First-principles data

## Ga3N2P (space group P3m1), neutral Ga-on-N antisite defect (site 3 of 4), 36-atom cell, from the pure elements
PBEsol+D3 results
remark: doubtful: it includes the strain energy of another functional's geometry
defect formation energy: 4.1 eV

## GaAl3As2P2 (space group Pm)
GGA-PBEsol results
density: 3.485 g/cm³
nearest-neighbor distance averaged over all atoms: 2.390 Å
cell parameter a: 6.815 Å
lattice parameter b: 3.940 Å
c: 6.818 Å
angle between the a and c axes of the conventional cell: 109.4 °

## Li2GeTeO6 (space group R3), neutral Te vacancy, 40-atom cell
r²SCAN results
net spin magnetic moment per cell: 6 μ_B
maximum spin magnetic moment on a single atom: 0.690 μ_B

## ordered Si0.5Sn0.5 (space group R3m), substitutional Ga impurity at the Si site (next to 3 Si and 1 Sn), 25% Ga
GGA-PBEsol results
cell parameter a: 4.199 Å
c: 42.66 Å
average distance from the impurity site to the 4 nearest atoms: 2.530 Å
per-atom volume change ΔV/V0: 1.286 %

## ordered Zr0.25Ti0.75O2 (space group P2/m), substitutional F impurity at the O site (site 1 of 4), 1 in 16
GGA-PBE results
remark: doubtful
net spin magnetic moment per cell: 0.274 μ_B
maximum spin magnetic moment on a single atom: 0.093 μ_B

## L12 TiPt3(111) surface, 13.5 Å film
GGA-PBEsol results
WF: 5.3 eV
measured: work function 5.02 eV (single crystal, (111) face, ultraviolet photoelectron spectroscopy)

## Mg3CdF8 (space group P2/m), neutral Mg vacancy (site 2 of 2), 24-atom cell, from the pure elements
r²SCAN results
defect formation energy: 14.0 eV

## cubic CsO4Cl (space group F-43m), (001) surface, 4.0 Å film
GGA-PBEsol results
CBM depth below vacuum: 0.9 eV